DFT (r2SCAN) gives Mg8Bi in I4/mmm an E_f of 0.0 eV per atom.

DFT (PBEsol) gives O6Pb2ReZn in I4/m an E_f of -1.4 eV per atom.

hybrid DFT (HSE06) gives KCO2H in Cmcm an E_f of -1.3 eV per atom. Experimentally, it has a formation enthalpy of -679.7 kJ/mol, or -1.409 eV/atom (298.15 K, critically evaluated thermochemical data).

SCAN gives N6Ta3TiW2 in P3m1 (remark: doubtful: it includes the strain energy of another functional's geometry) an E_f of -0.9 eV per atom.

hybrid DFT (HSE06) predicts that InBiS2 in C2/m (remark: doubtful: it includes the strain energy of another functional's geometry) has an E_f of -0.5 eV per atom.

hybrid DFT (HSE06) gives AlOZr3 in Cmcm an E_f of -1.4 eV per atom.

DFT (LDA) predicts that Fe2Si2U in I4/mmm (remark: doubtful: it includes the strain energy of another functional's geometry) has an E_f of -0.6 eV per atom.

DFT (r2SCAN) gives MnNiSTe in R3m (remark: doubtful: it includes the strain energy of another functional's geometry) an E_f of -0.6 eV per atom.

DFT (PBEsol) predicts that Ni2SnY2 in P4/mbm has an E_f of -0.6 eV per atom.

DFT (r2SCAN) gives Ni5Pt3Si4 in I-42m an E_f of -0.6 eV per atom.

MS-PBEl predicts that La5FeAg2 in Pbam (remark: doubtful: it includes the strain energy of another functional's geometry) has an E_f of -0.1 eV per atom.

MS1 predicts that BaMnP in P4/nmm (remark: doubtful: it includes the strain energy of another functional's geometry) has an E_f of -0.7 eV per atom.

hybrid DFT (HSE06) gives Te3TiZr in P21/m (remark: doubtful: it includes the strain energy of another functional's geometry) an E_f of -1.0 eV per atom.

DFT (r2SCAN) gives IrMn2O4 in Cmmm an E_f of -1.4 eV per atom.

DFT (PBEsol) gives Cr8Mn3Si5 in Pm-3m (remark: doubtful) an E_f of -0.2 eV per atom.

PET-OMAD-S (machine-learned potential) predicts that RbNbI4Cl2 in P-1 has an E_f of -1.1 eV per atom.

hybrid DFT (HSE06) predicts that Au2Sn3 in P63/mmc (remark: doubtful: it includes the strain energy of another functional's geometry) has an E_f of -0.1 eV per atom.

DFT (r2SCAN) gives Lu2NbO8V in C2 (remark: doubtful: it includes the strain energy of another functional's geometry) an E_f of -3.4 eV per atom.

MACE-MPA-0 (machine-learned potential) predicts that Ga3S4Tl in I422 has an E_f of -0.5 eV per atom.

DFT (PBEsol) gives Cs2F6Sn in Fm-3m an E_f of -2.8 eV per atom.

PET-OMat-S (machine-learned potential) gives Co3Ta2 in Fdd2 an E_f of -0.2 eV per atom.

DFT (PBEsol) gives Ga4As3Bi in P-43m an E_f of -0.2 eV per atom.

r2SCAN+D3(BJ)-ATM gives WMoS3Se in Pmc21 an E_f of -0.9 eV per atom.

PET-OMat-S (machine-learned potential) gives arsenopyrite-type AsFeSe an E_f of -0.3 eV per atom.